With r2SCAN, we obtain for La3SnN2 (space group I4/mmm) (at 2 GPa) an atomic volume of 24.1 Å³ per atom.
With r2SCAN, we obtain for intermetallic Ta3Ni4 (space group I4/mmm) ((110)-plane biaxial strain: +0.8%) an atomic volume of 13.8 Å³ per atom.
With PBEsol, we obtain for the cadmium manganese sulfide CdMnS2 (space group Cm) ((100)-plane biaxial strain: -0.5%) an atomic volume of 22.2 Å³ per atom.
Calculations on the potassium strontium phosphide KSrP (space group P4/nmm) with LDA yield an atomic volume of 33.3 Å³ per atom.
As measured, C2H9N4O4P (Cc) has a volume of 9.31 Å³/atom (293 K, diffraction). Calculations on C2H9N4O4P (space group Cc) with rVV10 yield an atomic volume of 9.1 Å³ per atom.
Calculations on intermetallic RhNi3 (space group Pmmn) with MACE-MPA-0 (machine-learned potential) yield an atomic volume of 11.9 Å³ per atom.
In the lab, unstrained CsPbCl3 (Pm-3m) shows a volume of 35.22 Å³/atom (diffraction). Calculations on cubic perovskite cesium lead chloride (+1% uniaxial strain parallel to [110]) with PET-OMAD-S (machine-learned potential) yield an atomic volume of 35.5 Å³ per atom.
With EAM (force field), we obtain for intermetallic NiAg2Cu4 (space group R3m) an atomic volume of 13.6 Å³ per atom.
With r2SCAN, we obtain for AgAlGeS4 (space group I-4) (-2% uniaxial strain along [001]) an atomic volume of 22.6 Å³ per atom.
Calculations on Gd6TaO12 (space group R-3) with MACE-MPA-0 (machine-learned potential) yield an atomic volume of 14.3 Å³ per atom.
Experiment gives TiCu2Al (Fm-3m) a volume of 13.66 Å³/atom (diffraction). Calculations on intermetallic TiCu2Al (space group P4/mmm) with r2SCAN yield an atomic volume of 13.6 Å³ per atom.
With rev-vdW-DF2, we obtain for H8TiAs2F6 (space group P-3m1) an atomic volume of 11.4 Å³ per atom.
Calculations on Br6CsSbSn (space group P312) with PET-OMat-S (machine-learned potential) yield an atomic volume of 45.2 Å³ per atom.
Calculations on Cl6GePb2 (space group R-3m) with r2SCAN+rVV10 yield an atomic volume of 28.8 Å³ per atom.
With r2SCAN, we obtain for the titanium antimonide Ti2Sb (space group P6_3/mmc) an atomic volume of 18.1 Å³ per atom.
With PET-OMAD-S (machine-learned potential), we obtain for intermetallic CrMn3Ni2 (space group Amm2) an atomic volume of 10.4 Å³ per atom.
Calculations on the strontium lutetium hafnium oxide SrLu2HfO6 (space group R-3) ((0001)-plane biaxial strain: +1%) with PBEsol yield an atomic volume of 14.9 Å³ per atom.
As measured, unstrained PdSe2 (Pbca) has a volume of 21.20 Å³/atom (diffraction). With HSEsol, we obtain for 1T-palladium diselenide (+2% uniaxial strain parallel to [1-100]) an atomic volume of 19.2 Å³ per atom.
With rev-vdW-DF2, we obtain for AlBiSiS (space group P3m1) an atomic volume of 26.6 Å³ per atom.
With r2SCAN+rVV10, we obtain for the zirconium nickel palladium phosphide Zr4NiPd3P4 (space group Fmm2) an atomic volume of 19.0 Å³ per atom.
With r2SCAN+rVV10, we obtain for the cadmium lead magnesium oxide CdPbMg2O4 (space group Pmm2) an atomic volume of 16.0 Å³ per atom.
Calculations on GaIr2Mn2SiTi2 (space group C222) (↑↑↓) with SOGGA11 yield an atomic volume of 13.7 Å³ per atom.
With r2SCAN, we obtain for the titanium magnesium sulfide Ti6MgS2 (space group P-62m) an atomic volume of 15.6 Å³ per atom.
Calculations on antimony oxybromide (space group P4/nmm) with vdW-DF-cx (remark: doubtful: it relaxed to a cell whose proportions differ from the given one's by over 8%) yield an atomic volume of 19.8 Å³ per atom.